Calculated properties

| Compound | Space group | Functional | Remark | Calculated E_gap [eV] | experiment |
|---|---|---|---|---|---|
| AgPbSbS3 | P21/c | DFT-HSE06 | - | 1.89 | band gap 1.5 eV (freieslebenite) |
| MnFe₄Si₃ (manganese iron silicide) | #229 | DFT-r2SCAN | - | 0.00 | - |
| copper selenophosphate (Cu₃PSe₄) | #31 | r2SCAN+rVV10 | - | 0.36 | band gap 1.4 eV (powder, 295 K, diffuse reflectance) |
| CuIr₂Te₄ (copper iridium telluride) | #227 | DFT-HSE06 | - | 0.00 | - |
| La2B8O15 | P2/c | DFT-HSE06 | - | 7.12 | - |
| Pb₂MgO₅ (lead magnesium oxide) | #63 | DFT-HSE06 | - | 1.44 | - |
| Ho₄S₃ (holmium sulfide) | #166 | DFT-r2SCAN | 4f levels left out | 0.00 | - |
| zinc monoarsenide (ZnAs) | #61 | G0W0 with spin-orbit coupling | - | 0.88 | band gap 0.9 eV (diffuse reflectance) |
| SrCa₂(PO₄)₂ | #148 | G0W0 with spin-orbit coupling | - | 8.88 | - |
| Li2CaSiO4 | I-42m | DD-r2SCANH | - | 9.27 | - |
| Ba4Zr3S10 | I4/mmm | DFT-HSE06 | - | 1.19 | - |
| AuInSe₂ (gold indium selenide) | #166 | DFT-HSE06 | - | 0.80 | - |